ZnGa2S4 in P1 / PET-MAD-S 1.6 (machine-learned potential) / volume: 20.9 A^3/atom
C15 CaPd<sub>2</sub> in #227 / PET-MAD-S 1.6 (machine-learned potential) / E<sub>f</sub>: -0.71 eV per atom
rock salt EuS in #225, +0.8% uniaxial strain along [111] / PBE / mean magnitude of the group velocity on the Fermi surface: 1.446 10⁵ m/s / largest local spin magnetic moment μ<sub>spin</sub>: 6.566 Bohr magnetons / strain energy per atom: 0.241 meV atom⁻¹ / σ (uniaxial, tension positive): 0.591 GPa
4H-SiC / GW (G₀W₀@PBEsol) / theoretical band gap: 3.07 eV; vs experiment: band gap = 3.28 eV (4H, 300 K)
HfVSe<sub>4</sub> in #12 / PBE / net magnetization: 0.19 μB/atom
HfTe<sub>2</sub> in #164, +2.4% uniaxial strain along [0001] / rev-vdW-DF2 / lowest zone-centre optic mode frequency (negative when imaginary): 88.44 cm-1
MgMn6Sn6 in P6/mmm, spins ferromagnetic / PBEsol / volume: 16.8 A^3/atom
WCrO4 in Immm / PET-OMat-S (machine-learned potential) (remark: doubtful: it relaxed to a cell whose proportions differ from the given one's by over 8%) / B<sub>0</sub>: 205 GPa
Hg<sub>2</sub>O in #224 / PBE / theoretical band gap: 0.00 eV
PbGeO<sub>3</sub> in #8, +2% uniaxial strain along [100] / PBE (remark: doubtful: it relaxed to a cell whose proportions differ from the given one's by over 8%) / strain energy per atom: 0.458 meV atom⁻¹ / σ (uniaxial, tension positive): 0.442 GPa
Sc<sub>3</sub>InN<sub>4</sub> in #221, at 20 GPa / HSE06 / theoretical band gap: 1.07 eV
Ge<sub>2</sub>Ti<sub>2</sub>Te<sub>5</sub> in #164, +3% uniaxial strain along [11-20] / rev-vdW-DF2 / a-axis lattice constant: 3.827 Å / c lattice constant: 18.27 Å / density ρ: 6.204 g cm⁻³ / average nearest-neighbor distance ⟨d<sub>NN</sub>⟩: 2.822 Å / shortest Ge–neighbor distance in the first coordination shell: 2.920 Å / distance from Ge to its farthest first-shell neighbor: 3.254 Å
In<sub>4</sub>AlP<sub>5</sub> in #44, -0.8% biaxial strain in the (100) plane / rVV10 / theoretical min. direct gap: 0.801 eV; vs experiment: Al0.2In0.8P (P63mc): band gap = 1.8 eV (nanostructure, 300 K, broad cathodoluminescence peak assigned to the shell)
Co<sub>6</sub>PtPd in #123 / PW91 / net magnetization: 1.38 μB/atom
Cs<sub>2</sub>NaInCl<sub>6</sub> in #225 / PBEsol (remark: without LO-TO splitting) / highest optical phonon frequency at Γ: 286 cm-1; vs experiment: highest zone-centre phonon = 294.6 cm⁻¹ (single crystal, Raman spectroscopy)
hexagonal MnPtGa in P63/mmc, spins alternating (10-10) planes / PBE / net magnetization: 0.00 μB/atom; vs experiment: MnPtGa (Ni2In type, P63/mmc): saturation moment per atom = 0.8767 μB (powder, 4 K, VSM magnetometry)